First-principles data

[r²SCAN] NaTiO2 (space group I41/amd): average volume per atom = 10.7 A^3/atom
[GGA-PBE] GaVMoO7 (space group Pm): average volume per atom = 31.1 A^3/atom
[r²SCAN] LaLu2Y2S5 (space group I4/mmm): average volume per atom = 21.4 A^3/atom
[r²SCAN] Sr2CmTaO6 (space group Pc): average volume per atom = 14.7 A^3/atom
[GGA-PBE] CsCoF4 (space group P4/mmm): average volume per atom = 17.3 A^3/atom [expt.: CsCoF4 (I-4c2): volume 16.69 Å³/atom (diffraction)]
[r2SCAN+U+rVV10] CsMo2I2Br5 (space group I-42d): average volume per atom = 33.0 A^3/atom
[r²SCAN] PdSn2 (space group Fm-3m): average volume per atom = 22.7 A^3/atom [expt.: PdSn2 (I41/acd): volume 21.37 Å³/atom (diffraction)]
[r2SCAN+U] Mg2CoMnO4 (space group P2): average volume per atom = 9.8 A^3/atom